Computed values

According to PET-OMat-S+D3(BJ) (machine-learned potential), cubic Cs2PbGeI6 (Fm-3m, #225) has a K0 of 20 GPa.
According to AM05, orthorhombic strontium zinc fluoride (SrZnF4) (Cmc21, #36) (with the lattice vectors of BaZnF4) has a computed lowest direct band-gap energy E_dir of 4.766 eV.
At the GGA-PBEsol level, HfNi6Ge3Si3 (P-6m2) shows a lattice constant a of 4.961 Å, a lattice parameter c of 7.651 Å, a D_calc of 8.482 g/cm^3 and a mean distance to the closest neighbouring atom of 2.399 Å.
At the rigid-ion Morse (force field) level, rutile GeO2 (P42/mnm, #136) (+0.8% (001) biaxial strain) (remark: without LO-TO splitting) shows an ω_max(Γ) of 958 cm⁻¹. Measurements on unstrained GeO2 (rutile, P42/mnm) find a highest zone-centre phonon of 870 cm⁻¹ (single crystal, B2g, Raman).
According to PET-OMAD-S (machine-learned potential), hexagonal Mg4PBr5 (P-62m, #189) (with the lattice vectors of Mg4PCl5) has a wavenumber of the lowest-lying optical phonon at the Brillouin zone centre (negative if imaginary) of 29.01 cm⁻¹.
According to r²SCAN, hexagonal chromium manganese germanide (Cr3Mn3Ge2) (P-6m2, #187) (remark: doubtful) has an electronic density of states near the Fermi level (within about 0.2 eV) of 0.609 states/eV per atom, a spin polarization near the Fermi level of -4.34 % and a maximum spin magnetic moment on a single atom of 2.168 Bohr magnetons.
According to r²SCAN, rhombohedral scandium indium aluminum oxide (Sc2InAlO6) (R3, #146) (+1% (0001) biaxial strain) has an electron effective mass m* of 0.51 m_0.
At the PET-OMAD-S (machine-learned potential) level, cubic CdPdAl2 intermetallic (Fm-3m, #225) (remark: doubtful: the cell is unstable against strain in DFT) shows an elastic modulus C11 of 68.87 GPa, an elastic modulus C12 of 114.5 GPa and an elastic modulus C44 of 16.98 GPa.
According to GGA-PBEsol, cubic NaBaCeSbO6 (F-43m, #216) (-1% uniaxial deformation along [111]) has a lattice constant a of 8.384 Å, a D_calc of 5.840 g/cm^3 and an avg. transverse strain εT of 0.394 %.
At the GGA-PBEsol level, Ni4SiPd3 (Pm) shows a mean distance between the Pd site and its first-shell neighbors of 2.559 Å.
At the HSE level, cubic K2SnBr6 shows a computed lowest direct band-gap energy E_dir of 2.276 eV.
At the PET-OMat-S (machine-learned potential) level, trigonal scandium aluminum gallium nitride (Sc2AlGaN4) (P3m1, #156) (-1.2% uniaxial deformation along [1-100]) shows a V/N of 12.9 A^3/atom.
At the rVV10 level, ReO3-type WO3 (biaxially strained by +1.5% in the (110) plane, cell otherwise fixed) shows a computed band gap Eg of 0.57 eV. Experimentally, unstrained WO3 (P21/c) has a band gap of 2.6 eV (bulk).
According to r2SCAN+D3(BJ), trigonal AlB3N3P (P3m1, #156) (remark: doubtful) has a heat of formation of -0.25 eV/atom.
According to PBE+D3(BJ), monoclinic HfZrI4Cl4 (P2, #3) has a D_calc of 4.450 g/cm^3, a mean distance to the closest neighbouring atom of 2.561 Å, a lattice constant a of 6.534 Å, a unit-cell parameter b of 8.074 Å, a lattice parameter c of 6.613 Å and a lattice angle β of the conventional cell of 100.6 °.
According to PET-OMAD-S (machine-learned potential), epsilon-Ag3Sn (Pmmn) (+1.6% biaxial strain in the (001) plane, other dimensions held) has an energy relative to the unstrained structure of 5.196 meV/atom and an average in-plane normal stress (+ tensile, − compressive) of 2.719 GPa.
At the GGA-PBE level, orthorhombic tridymite (SiO2) (C2221, #20) (-1.5% uniaxial deformation along [010]) shows a longest Si–X distance (X = first-shell neighbor) of 1.626 Å and an avg. transverse strain εT of 0.366 %.
At the PET-MAD-S 1.6 (machine-learned potential) level, Ti2C (Fd-3m) (-1.6% biaxial strain in the (110) plane) shows an energy relative to the unstrained structure of 6.490 meV/atom and an average in-plane normal stress (+ tensile, − compressive) of -4.863 GPa.
At the PET-MAD-S 1.6 (machine-learned potential) level, Zn2GeSiN4 (Pc) (+2.4% uniaxial strain along [001], other dimensions held) shows an energy relative to the unstrained structure of 6.540 meV/atom and a uniaxial stress (tension positive) of 8.019 GPa.
According to HSEsol, tetragonal magnesium titanium oxide (MgTiO3) (P4mm, #99) (under 10 GPa pressure) has a computed lowest direct band-gap energy E_dir of 4.828 eV. As measured, MgTiO3 (R-3) at ambient pressure has a band gap of 3.7 eV (298 K).
According to r²SCAN, Ce2ZnZrO6 (Fm-3m) has a maximum spin magnetic moment on a single atom of 0.985 Bohr magnetons.
According to optB88-vdW, monoclinic tungsten hafnium silicide (W4Hf3Si5) (Cm, #8) (+1.5% (001) biaxial strain) has a V/N of 17.1 A^3/atom.
According to PET-OMAD-S (machine-learned potential), tetragonal Cu2PbGeSe4 (I-4, #82) (remark: without LO-TO splitting) has an ω_max(Γ) of 233 cm⁻¹.
According to CHGNet 0.3.0 (machine-learned potential), NaMnSb (P4/nmm) (+2% uniaxial strain along [110]) has an energy relative to the unstrained structure of 0.926 meV/atom and a uniaxial stress (tension positive) of 0.627 GPa.
According to PBE+D3, hexagonal Ge3Si3N8 (P-6, #174) (remark: doubtful) has a hole eff. mass (directional harmonic avg.) of 1.529 m_0.
According to PET-MAD-S 1.6 (machine-learned potential), monoclinic AuInSn3 intermetallic (Cc, #9) (+1% (100) biaxial strain) has a V/N of 25.4 A^3/atom.
According to GGA-PBEsol, trigonal NbWMo intermetallic (P3m1, #156) (under 6 GPa pressure) has a V/N of 15.7 A^3/atom.
According to RPBE, trigonal indium oxide (In2O3) (P3121, #152) (-0.5% (11-20) biaxial strain) has an electron effective mass m* of 0.13 m_0. Measurements on unstrained In2O3 (cubic, Ia-3) find an electron mass of 0.3 m_e.
At the MACE-MPA-0 (machine-learned potential) level, hexagonal cadmium indium oxide (Cd2In2O5) (P63/mmc, #194) shows a heat of formation of -1.43 eV/atom.
According to SCAN, hexagonal scandium telluride (ScTe) (P63/mmc, #194) (+3% uniaxial deformation along [0001]) has a V/N of 25.5 A^3/atom. Experimentally, unstrained ScTe (P63/mmc) has a volume of 24.71 Å³/atom (293 K, diffraction).
According to GGA-PBE, ScCuFe2S4 (P4/mmm) has an electronic density of states near the Fermi level (within about 0.2 eV) of 0.604 states/eV per atom, a spin polarization near the Fermi level of 9.22 % and a maximum spin magnetic moment on a single atom of 2.019 Bohr magnetons.
At the r²SCAN level, MgZrO3 (R3c) shows a V/N of 11.5 A^3/atom.